Crystal & Space group & System & experiment & Functional & Result \\
\hline
ordered Sr$_{0.5}$Ba$_{0.5}$Al & No. 38 & - & - & DFT (PBEsol) & mass density 3.351 g/cm³; mean nearest-neighbour (NN) spacing 3.048 Å; lattice constant a 4.567 Å; lattice constant b 5.045 Å; lattice parameter c 12.00 Å; average of the 6 shortest interatomic distances from the Ba site 3.550 Å \\
Cu2IrMg & P4/mmm & - & - & r2SCAN meta-GGA & mass density 10.74 g/cm³; mean nearest-neighbour (NN) spacing 2.650 Å; lattice constant a 3.783 Å; lattice parameter c 3.712 Å; average of the 12 shortest interatomic distances from the Mg site 2.658 Å \\
SnSi3 & P2/m & - & - & r2SCAN meta-GGA & mass density 3.595 g/cm³; mean nearest-neighbour (NN) spacing 2.411 Å; lattice constant a 7.005 Å; lattice constant b 4.043 Å; lattice parameter c 7.034 Å; conventional unit-cell parameter β 109.7 ° \\
InPSnS & R3m & - & - & r2SCAN meta-GGA & mass density 4.714 g/cm³; mean nearest-neighbour (NN) spacing 2.609 Å; lattice constant a 4.594 Å; lattice parameter c 17.14 Å; average of the 4 shortest interatomic distances from the P site 2.680 Å \\
TlGaAl3As5 & Imm2 & - & - & r2SCAN meta-GGA & mass density 5.004 g/cm³; mean nearest-neighbour (NN) spacing 2.484 Å; lattice constant a 4.086 Å; lattice constant b 4.087 Å; lattice parameter c 29.00 Å; average of the 4 shortest interatomic distances from the Tl site 2.660 Å \\
YAl$_3$C$_3$ & No. 194 & - & - & r2SCAN meta-GGA & mass density 3.913 g/cm³; mean nearest-neighbour (NN) spacing 2.098 Å; lattice constant a 3.419 Å; lattice parameter c 17.26 Å; average of the 6 shortest interatomic distances from the Y site 2.551 Å \\
cubic potassium hexahydridosilicate & No. 225 & - & a = 7.843 Å (powder X-ray diffraction) & r2SCAN meta-GGA & mass density 1.605 g/cm³; mean nearest-neighbour (NN) spacing 1.860 Å; lattice constant a 7.747 Å; average of the 12 shortest interatomic distances from the K site 2.759 Å \\
ordered In$_{1.5}$Al$_{0.5}$S$_3$ & No. 8 & - & - & r2SCAN+D3(BJ) & mass density 4.178 g/cm³; mean nearest-neighbour (NN) spacing 2.429 Å; lattice constant a 6.578 Å; lattice constant b 3.760 Å; lattice parameter c 18.24 Å; conventional unit-cell parameter β 96.68 ° \\
ordered Ga$_{0.75}$Al$_{0.25}$N & No. 160 & - & - & r2SCAN meta-GGA & mass density 5.446 g/cm³; mean nearest-neighbour (NN) spacing 1.923 Å; lattice constant a 3.158 Å; lattice parameter c 30.95 Å; average of the 4 shortest interatomic distances from the Ga site 1.943 Å \\
Au$_2$Cu & No. 129 & - & - & DFT (PBEsol) & mass density 16.74 g/cm³; mean nearest-neighbour (NN) spacing 2.661 Å; lattice constant a 2.895 Å; lattice parameter c 10.84 Å; average first-shell bond length around the Au site 2.859 Å \\
ordered HgS$_{0.6}$Te$_{0.4}$ & No. 44 & - & - & r2SCAN meta-GGA & mass density 7.637 g/cm³; mean nearest-neighbour (NN) spacing 2.613 Å; lattice constant a 4.370 Å; lattice constant b 21.88 Å; lattice parameter c 6.159 Å; average of the 4 shortest interatomic distances from the Hg site 2.683 Å \\
TiRhAl$_6$ & No. 123 & - & - & r2SCAN meta-GGA & mass density 4.351 g/cm³; mean nearest-neighbour (NN) spacing 2.719 Å; lattice constant a 3.894 Å; lattice parameter c 7.871 Å; average of the 12 shortest interatomic distances from the Rh site 2.723 Å \\
Mg$_2$B$_2$C & No. 12 & - & - & DFT (PBEsol) & mass density 2.085 g/cm³; mean nearest-neighbour (NN) spacing 1.821 Å; lattice constant a 4.784 Å; lattice constant b 4.787 Å; lattice parameter c 6.139 Å; conventional unit-cell parameter β 111.3 ° \\
Sn$_5$HgSe$_6$ & No. 12 & - & - & r2SCAN meta-GGA & mass density 6.596 g/cm³; mean nearest-neighbour (NN) spacing 2.953 Å; lattice constant a 7.303 Å; lattice constant b 12.68 Å; lattice parameter c 7.305 Å; conventional unit-cell parameter β 109.2 ° \\
Hf$_4$RhCd & No. 123 & - & - & r2SCAN meta-GGA & mass density 12.76 g/cm³; mean nearest-neighbour (NN) spacing 2.948 Å; lattice constant a 3.249 Å; lattice parameter c 11.46 Å; average of the 12 shortest interatomic distances from the Cd site 3.140 Å \\
ordered Ta$_{1.5}$Nb$_{0.5}$Mo & No. 123 & - & - & r2SCAN meta-GGA & mass density 13.39 g/cm³; mean nearest-neighbour (NN) spacing 2.788 Å; lattice constant a 3.229 Å; lattice parameter c 9.839 Å; average of the 8 shortest interatomic distances from the Nb site 2.869 Å \\
zinc-blende Si$_{0.5}$Ge$_{0.5}$ & - & under biaxial strain of -1% in the (110) plane & - & r2SCAN meta-GGA & mass density 3.989 g/cm³; mean nearest-neighbour (NN) spacing 2.382 Å; minimum first-shell coordination distance d$_{min}$ of Ge 2.382 Å; distance from germanium to the furthest atom in its first coordination sphere 2.394 Å; strain component in the direction normal to (110) 0.447 % \\
AuScS$_2$ & No. 166 & - & - & r2SCAN meta-GGA & mass density 5.587 g/cm³; mean nearest-neighbour (NN) spacing 2.361 Å; lattice constant a 3.792 Å; lattice parameter c 21.92 Å; average of the 6 shortest interatomic distances from the Sc site 2.580 Å \\
ScHfSnN & No. 164 & - & - & r2SCAN meta-GGA & mass density 8.836 g/cm³; mean nearest-neighbour (NN) spacing 2.445 Å; lattice constant a 3.267 Å; lattice parameter c 14.49 Å; average of the 3 shortest interatomic distances from the Hf site 2.261 Å \\
In$_4$B$_2$As$_3$Sb$_3$ & No. 156 & - & - & r2SCAN meta-GGA & mass density 5.549 g/cm³; mean nearest-neighbour (NN) spacing 2.479 Å; lattice constant a 4.202 Å; lattice parameter c 20.96 Å; average of the 4 shortest interatomic distances from the B site 2.405 Å \\
Mg2HgZnSe4 & P3m1 & - & - & r2SCAN meta-GGA & mass density 5.004 g/cm³; mean nearest-neighbour (NN) spacing 2.545 Å; lattice constant a 4.191 Å; lattice parameter c 13.75 Å; average of the 4 shortest interatomic distances from the Se site 2.573 Å \\
AlGa3TiO8 & Cm & - & - & HSE06 hybrid DFT & mass density 4.854 g/cm³; mean nearest-neighbour (NN) spacing 1.861 Å; lattice constant a 12.09 Å; lattice constant b 2.994 Å; lattice parameter c 9.427 Å; conventional unit-cell parameter β 124.3 ° \\
Ca$_3$CuAl$_3$Si$_2$ & No. 189 & - & - & r2SCAN meta-GGA & mass density 2.982 g/cm³; mean nearest-neighbour (NN) spacing 2.762 Å; lattice constant a 6.890 Å; lattice parameter c 4.347 Å; average of the 9 shortest interatomic distances from the Cu site 2.777 Å \\
LaLu$_3$N$_2$Se$_2$F$_2$ & No. 8 & - & - & r2SCAN meta-GGA & mass density 7.802 g/cm³; mean nearest-neighbour (NN) spacing 2.375 Å; lattice constant a 13.26 Å; lattice constant b 3.805 Å; lattice parameter c 9.552 Å; conventional unit-cell parameter β 128.4 ° \\